First-principles data

Q: What does r²SCAN give for CV2 [P-3m1]?
A: The cell volume per atom is 11 Å^3/atom.
In experiments on CV2 (Pbcn), the volume is 10.99 Å³/atom (diffraction).

Q: What does EAM (force field) give for MoWAg2CuAl3 [Pm] (2 + 2 superlattice)?
A: The cell volume per atom is 16 Å^3/atom.

Q: What does r²SCAN give for Zr₄Ag [#139]?
A: The cell volume per atom is 22 Å^3/atom.

Task: estimate the GGA-PBEsol result for MoP [#62].
Answer: cell volume per atom 14 Å^3/atom
Experimentally, MoP (P-6m2) has a volume of 14.35 Å³/atom (diffraction).

Q: What does r²SCAN give for Y₈ON [#5] (1 + 1 superlattice)?
A: The cell volume per atom is 30 Å^3/atom.

Q: What does rev-vdW-DF2 give for Pd₂AlCu [#123] (1 + 1 superlattice)?
A: The cell volume per atom is 14 Å^3/atom.

Task: estimate the GGA-PBEsol result for ordered NiPdGe₀.₅Si₀.₅ [#99] (1 + 1 superlattice).
Answer: cell volume per atom 14 Å^3/atom

Q: What does LDA give for Mo₄C₃ [#166]?
A: The cell volume per atom is 11 Å^3/atom.